Calculated properties

When cubic perovskite NiKF3 (Pm-3m) (+1.5% biaxial strain in the (001) plane) is calculated with MACE-MPA-0 (machine-learned potential) (remark: not the ground state), the E(ε) − E(0) is 2.356 meV per atom and the average in-plane normal stress (+ tensile, − compressive) is 1.800 GPa.
When Hf2CN (C2/m) (-2% uniaxial strain along [100]) is calculated with PBEsol, the DOS near EF (about ±0.4 eV) is 0.202 states/eV per atom, the E(ε) − E(0) is 6.957 meV per atom and the σ (uniaxial, tension positive) is -8.983 GPa.
When a 2D sheet of GaInS2 (on the lattice of InGaSe2) is calculated with GLLB-SC, the calculated band gap is 2.03 eV.
We ran PBEsol on AlGa4P3As2 (Cm) and found that its a-axis length is 12.97 Å, its unit cell dimension b is 3.912 Å, its c-axis length is 9.582 Å, its ρ_calc is 4.309 g/cm^3, its average nearest-neighbour interatomic distance is 2.376 Å and its angle β between the conventional lattice vectors a and c is 119.5 deg.
When MgS2 (P63/mmc) is calculated with revPBE+D4 (remark: doubtful), the average high-frequency dielectric constant is 6.136 and the orientationally averaged refractive index in the long-wavelength limit is 2.477.
We ran LDA on PbGeO2 (Cm) and found that its calculated band gap is 1.42 eV.
When GaInSSe (R3m) (-0.8% biaxial strain in the (0001) plane) is calculated with PBE+D3, the cell volume per atom is 25.6 Å³ per atom.
We ran MACE-MPA-0 (machine-learned potential) on GaFe2InO6 (P-3m1) (-1.5% biaxial strain in the (10-10) plane) and found that its E(ε) − E(0) is 2.756 meV per atom and its average in-plane normal stress (+ tensile, − compressive) is -2.511 GPa.
We ran PBE+D3(BJ) on 3C-SiC (F-43m) (+2.25% biaxial strain in the (110) plane) and found that its E(ε) − E(0) is 17.86 meV per atom and its average in-plane normal stress (+ tensile, − compressive) is 11.95 GPa.
We ran SevenNet-0 (machine-learned potential) on Sc3YIn4N8 (P3m1) (-3% biaxial strain in the (11-20) plane, other dimensions held) and found that its E(ε) − E(0) is 24.70 meV per atom and its average in-plane normal stress (+ tensile, − compressive) is -8.874 GPa.
We ran PBE on NbNO (I41md) (+2% uniaxial strain along [110]) and found that its a-axis length is 3.957 Å, its c-axis length is 10.30 Å, its ρ_calc is 5.063 g/cm^3, its average nearest-neighbour interatomic distance is 1.940 Å, its shortest Nb–X distance (X in the first shell) is 1.918 Å and its longest Nb–neighbour distance in the first coordination sphere is 2.085 Å.
We ran r2SCAN on alpha-CsCl (Pm-3m) and found that its cell volume per atom is 35.5 Å³ per atom. When it is measured, the volume is 35.04 Å³/atom (diffraction).
We ran PBEsol on SnAl3 (I4/mmm) and found that its formation energy from the elements is 0.13 eV/atom.
We ran PBEsol on KLaZr2O6 (Amm2) and found that its conduction-band effective mass is 0.72 m_0.
When Al6NbTa (C2/m) is calculated with LDA, the formation energy from the elements is -0.38 eV/atom.
When BaPbTi2O6 (I4mm) (+1% biaxial strain in the (110) plane) is calculated with SevenNet-0 (machine-learned potential), the cell volume per atom is 14.6 Å³ per atom.
We ran WC on AlScN2 (P4/mmm) (-1.6% biaxial strain in the (110) plane) and found that its conduction-band effective mass is 0.21 m_0.
When chalcopyrite SnZnAs2 (I-42d) is calculated with r2SCAN, the stiffness matrix element C33 is 96.53 GPa, the stiffness matrix element C44 is 47.53 GPa, the VRH Poisson's ratio is 0.257, the polycrystalline longitudinal sound velocity is 4.493 km/s, the vt (polycrystal) is 2.569 km/s and the Debye temperature derived from elastic moduli is 289.8 K. Experimentally, it has a transverse speed of sound of 2.49 km/s and a Debye temperature of 271 K (chalcopyrite, calorimetric, 0 K value, low-temperature specific heat).
We ran PBEsol on cubic Y2O3 (Ia-3) (at 4 GPa) and found that its a-axis length is 10.45 Å, its ρ_calc is 5.253 g/cm^3, its average nearest-neighbour interatomic distance is 2.218 Å, its shortest Y–X distance (X in the first shell) is 2.215 Å, its longest Y–neighbour distance in the first coordination sphere is 2.306 Å and its dilatation ΔV/V is -2.503 %. When Y2O3 (D5_3 (bixbyite type), Ia-3) at ambient pressure is measured, a = 10.62 Å (diffraction). When Y2O3 (Ia-3) at ambient pressure is measured, the density is 5.01 g/cm³ (theoretical density).
When PtSn3S5Se3 (Pm) is calculated with PBE+D3(BJ), the formation energy from the elements is -0.45 eV/atom.
When LuAuGe (P63mc) (-1% uniaxial strain along [0001]) is calculated with MACE-MPA-0 (machine-learned potential), the cell volume per atom is 20.1 Å³ per atom. As measured, unstrained LuAuGe (P63mc) has a volume of 19.68 Å³/atom (diffraction).
We ran LDA on TiS2 (P-3m1) (-3% biaxial strain in the (0001) plane) and found that its DOS near EF (about ±0.2 eV) is 0.247 states/eV per atom, its average Fermi velocity is 4.381 10⁵ m/s, its E(ε) − E(0) is 18.83 meV per atom and its average in-plane normal stress (+ tensile, − compressive) is -5.944 GPa.
When Si2CGe (Cm) is calculated with GFN1-xTB (tight binding), the cell volume per atom is 16.2 Å³ per atom.
When Na6AsPO8 (P23) is calculated with r2SCAN, the a-axis length is 5.957 Å, the ρ_calc is 2.921 g/cm^3, the average nearest-neighbour interatomic distance is 1.876 Å, the shortest As–X distance (X in the first shell) is 1.702 Å and the longest As–neighbour distance in the first coordination sphere is 1.702 Å.